First-principles data

Crystal	Space group	Case	Method	Remark	Result	lab value
reidite (zirconium(IV) silicate)	I41/a	gallium replacing silicon (Ga_Si), 1 in 10	DFT (r2SCAN)	-	total magnetic moment per cell 1 μ_B; largest on-site spin moment 0.076 μ_B	-
PrTeCl(100)	P4/nmm	4.4 Å film	DFT (r2SCAN)	-	net magnetic moment μ 0.7 μ_B/atom	-
LaYAgCu	-	thin film exposing the (110) face, about 8 Å thick, with Au for the outermost Ag	DFT (r2SCAN)	-	average DOS within approximately ±0.2 eV of the Fermi level 0.826 states/eV per atom	-
Rb2LiCrI6(10-10)	P-3m1	20.5 Å film	TASK	-	largest on-site spin moment 3.530 μ_B	-
Sr2Ag3In6	P31m	neutral Sr vacancy, 33-atom cell, from the pure elements	MACE-MPA-0 (machine-learned potential)	-	ΔEf 2.4 eV	-
Ca2Au2Zn	P4/mbm	-	PET-MAD-S 1.6 (machine-learned potential)	without LO-TO splitting	highest optical phonon frequency at Γ 234 cm^-1	-
Ta2PdC	R-3m	neutral nitrogen at an interstitial site (N_i), 28-atom cell, from the pure elements	MS1	doubtful: it includes the strain energy of another functional's geometry	ΔEf 0.2 eV	-
SnSiGe2C	Cm	-	PET-OMAD-S (machine-learned potential)	-	shear modulus (VRH average) 40.84 GPa; Hill-averaged Young's modulus 106.0 GPa; highest zone-center phonon frequency of the computed cell 608.8 cm^-1; enthalpy of mixing ΔH_mix from the Cm end members SnSi3C and SnGe3C 39.44 meV per atom; VRH Poisson's ratio 0.298; HV (empirical estimate) 6.167 GPa	-
indium monophosphide	-	thin film exposing the (100) face, about 14 Å thick, with As for the outermost P	DFT (PBEsol)	-	mean nearest-neighbour (NN) spacing 2.537 angstrom; distance between the outermost atomic planes 12.55 angstrom; nearest-neighbor distance between a substituted site and the rest of the film 2.550 angstrom	-
ThPt2(100)	I4/mmm	4.1 Å film	DFT (PBEsol)	-	work function Φ 4.0 eV	-
Sn2Te5(100)	C2/m	11.7 Å film	DFT (r2SCAN)	-	calculated minimum direct band gap 0.997 eV	-
YZnGa	P63mc	-	hybrid DFT (HSE06)	-	average DOS within approximately ±0.4 eV of the Fermi level 0.153 states/eV per atom	-
Ba2AgCu(010)	P21/m	9.3 Å film	DFT (r2SCAN)	-	mean nearest-neighbour (NN) spacing 2.963 angstrom; vertical distance between the film's topmost and bottommost nuclei 7.218 angstrom; smallest interatomic separation 2.611 angstrom	-
rutile tin(IV) oxide	P42/mnm	magnesium replacing tin (Mg_Sn), 1 in 8	hybrid DFT (HSE06)	-	calculated largest eigenvalue gap in the neighborhood of the Fermi level 2.452 eV; calculated highest occupied to lowest unoccupied eigenvalue gap 0.000 eV	SnO2 (P42/mnm): band gap = 3.5 eV (n-type electrode)
AlN	P42/mnm	-	PET-OMat-S (machine-learned potential)	-	volume 11 A^3/atom	AlN (P63mc): volume = 10.43 Å³/atom (diffraction)
LaAlTa2O8	Cm	neutral Ta vacancy (site 2 of 2), 48-atom cell	DFT-LDA	-	total magnetic moment per cell 1.001 μ_B; largest on-site spin moment 0.467 μ_B	-